* Li₃P₂Y [#164]: PET-OMAD-S (machine-learned potential) formation energy -1.05 eV/atom
* RbK2I3 [P-3m1]: PBEsol hole mass (harmonic mean over directions) 1.009 m_e, shear modulus (Hill average) 5.82 GPa, Young's modulus (Hill average) 14.98 GPa, elastic constant C11 19.15 GPa, elastic constant C12 6.46 GPa
* P₂Sb₂Ti₃Zr [#156]: HSE06 density of states within about 0.2 eV of the Fermi level 0.248 states/eV per atom
* WAl [P-1]: r²SCAN+SOC density of states within about 0.4 eV of the Fermi level 0.458 states/eV per atom
* AlBGaInSb₄ [#6]: PBEsol formation energy 0.16 eV/atom
* NiRu [Pm-3m], on the lattice of NiMn: r²SCAN+rVV10 density of states within about 0.2 eV of the Fermi level 1.111 states/eV per atom, mean Fermi velocity 4.531 10⁵ m/s, largest spin moment on one atom 0.000 μB
* Mg₅Y [#65]: revTPSS volume 24.2 Å³/atom
* RbMoTeO6 [P312], -1% uniaxial strain along [0001]: OFR2 density of states within about 0.2 eV of the Fermi level 0.194 states/eV per atom
* AlInN₂ [#115], P = 3 GPa: HSE06@PBE theoretical band gap 2.35 eV [experimental value: Al0.5In0.5N (alloy, wurtzite, P63mc): optical gap 2.56 eV (film, sputtered on sapphire, degenerate n-type 10^20-10^21 cm-3, Burstein-Moss shifted)]
* GaInP₂ [#8]: PBEsol (remark: without LO-TO splitting) highest zone-center phonon 352 cm-1 [experimental value: GaInP2 (alloy, F-43m): highest zone-centre phonon 372 cm⁻¹ (infrared transmission)]
* Cd₂CoSn [#194]: PBEsol density 9.131 g/cm³, mean distance to the nearest neighbour 2.665 Å, lattice constant a 4.396 Å, lattice constant c 8.747 Å, mean distance from the Cd site to its 11 nearest neighbours 2.939 Å
* HfMg₂Zn₂Zr₇ [#107], ε_[001] = +3%, uniaxial: r²SCAN (remark: without LO-TO splitting) highest zone-center phonon 225 cm-1
* BGaNSb [#156], +3.6% equibiaxial strain in (0001), other strain components zero: PBEsol resistivity times mean free path, ρλ (in the basal plane) 30.68 10⁻¹⁶ Ω m², energy relative to the unstrained cell 31.20 meV/atom, mean in-plane stress, positive in tension 8.440 GPa
* WPt [Pmma]: vdW-DF2 lowest optical phonon at the zone centre (negative if imaginary) 73.25 cm⁻¹
* Al₂Ir₃Mn [#164]: MACE-MPA-0 (machine-learned potential) volume 13.8 Å³/atom
* Cu₂MoPt₃ [#123]: PBEsol resistivity at 300 K 11.8 μΩ cm
* AlHf₂Ti [#123]: HSE06 formation energy -0.15 eV/atom
* Al2TeSe4 [I4/m]: PBEsol volume 25.1 Å³/atom
* Cl₄CsK₂Tl [#10], under biaxial strain of +2.4% in the (001) plane: HISS volume 35.4 Å³/atom
* At₂H₄Li₅Na [#21]: r²SCAN lowest optical phonon at the zone centre (negative if imaginary) -32.60 cm⁻¹, mean electronic relative permittivity 4.248, long-wavelength refractive index (mean over directions) 2.061
* MnPtZr [#129]: r²SCAN+SOC (remark: not the ground state) density of states within about 0.2 eV of the Fermi level 0.582 states/eV per atom, largest spin moment on one atom 4.125 μB, largest orbital moment on one atom, in size 0.037 μB
* Ga3BAs4 [P-4m2], on the lattice of Ga3BP4: HSE06 mean distance to the nearest neighbour 2.244 Å, mean distance from the As site to its 4 nearest neighbours 2.273 Å
* Ag₂HgSe₄Si [#31]: r²SCANh+SOC volume 25.6 Å³/atom
* Cs2KInBr4 [P2/m]: LDA (remark: doubtful: it includes the strain energy of another functional's geometry) formation energy -1.67 eV/atom
* Mg₂Se₄TeZn₃ [#160], ε_[11̄00] = -3.6%, uniaxial: r²SCAN lowest optical phonon at the zone centre (negative if imaginary) 26.24 cm⁻¹
* BCdMg₂N₃ [#194]: LDA formation energy -0.89 eV/atom
* orthorhombic GeS [Pnma], +1.6% uniaxial strain along [001]: r²SCANh theoretical smallest direct gap 1.887 eV [experimental value: unstrained GeS (Pnma): smallest direct gap 1.59 eV (single crystal, 295 K, photoreflectance)]
* Bi₂La₂PSbY₂ [#10], under biaxial strain of -1.2% in the (100) plane: PET-MAD-S 1.6 (machine-learned potential) (remark: without LO-TO splitting) highest zone-center phonon 221 cm-1
* Mg₅SSe₄ [#139]: PBEsol volume 19.7 Å³/atom
* chalcopyrite AgGaS2 [I-42d], +2.4% uniaxial strain along [110], other dimensions held: DD-r²SCANH theoretical band gap 2.56 eV [experimental value: unstrained AgGaS2 (I-42d): band gap 2.64 eV (optical absorption edge)]
* Al₃Co₄Si₄ [#217]: MS2 volume 13.8 Å³/atom
* AlB₃N₄ [#115], +3.6% equibiaxial strain in (001), other strain components zero: PBEsol energy relative to the unstrained cell 39.68 meV/atom, mean in-plane stress, positive in tension 23.91 GPa